Within GGA-PBEsol, Ag substituting for Pd in Pd (space group Fm-3m) (3.7% Ag) (remark: doubtful) is found to have a density of states within about 0.4 eV of the Fermi level of 1.508 states/eV per atom. Within GGA-PBEsol, VNbO4 (space group P-421m) is found to have a density of states within about 0.4 eV of the Fermi level of 0.381 states/eV per atom, a spin polarisation near the Fermi level of 74.65 % and a largest spin moment on one atom of 1.613 μB. Within GGA-PBEsol, the (101) surface of Ta2Co (space group I4/mcm) (7.6 Å film) is found to have a work function of 4.38 eV. L12 Fe3Ga was studied in LDA, where its density of states within about 0.2 eV of the Fermi level equals 0.765 states/eV per atom, its mean Fermi velocity equals 2.591 10⁵ m/s, its spin polarisation near the Fermi level equals 6.45 % and its largest spin moment on one atom equals 2.153 μB. When Fe3Ga (Fm-3m) is measured, the ordered moment is 1.7 μB (for Fe). Hf5ZrC3N3 (space group Cm) was studied in LDA, where its mean distance from Zr to its 6 nearest neighbours equals 2.274 Å and its mean distance from Hf to its 6 nearest neighbours equals 2.267 Å. A 2D form of InSbSeTe2 (space group No. 160) (3-layer) was studied in PBE+D3(BJ) (remark: doubtful: the gap is so narrow that the bands may be inverted), where its hole mass (harmonic mean over directions) equals 0.735 m_e. half-Heusler MnNiSb was studied in revPBE, where its density of states within about 0.4 eV of the Fermi level equals 0.302 states/eV per atom, its spin polarisation near the Fermi level equals 72.32 % and its largest spin moment on one atom equals 3.733 μB. In experiments on it, the ordered moment is 3.79 μB (for Mn, 15 K, polarized neutron scattering). HfTi3O8 (space group I-42m) was studied in GGA-PBE (remark: doubtful: it includes the strain energy of another functional's geometry), where its energy of mixing from HfO2 and TiO2 in the P42/nmc structure equals -11.33 meV/atom. Ga substituting for Si (next to 3 Co, 1 Ni and 6 Si) in TiCoNiSi6 (space group P3m1) (16.7% Ga) was studied in r²SCAN, where its density of states within about 0.4 eV of the Fermi level equals 0.333 states/eV per atom. Ge3N8Zr3 (space group No. 5) was studied in GGA-PBEsol, where its hole mass (harmonic mean over directions) equals 0.942 m_e. A N_O center (2-fold site) in monoclinic O4WZn (substituted fraction x = 1/16) was studied in r²SCAN, where its net spin moment of the cell equals 1 μB and its largest spin moment on one atom equals 0.562 μB. ordered Hg0.5Zn0.5S (space group No. 8) was studied in GGA-PBE, where its theoretical widest gap near the Fermi level equals 0.439 eV and its theoretical gap between filled and empty levels equals 0.439 eV.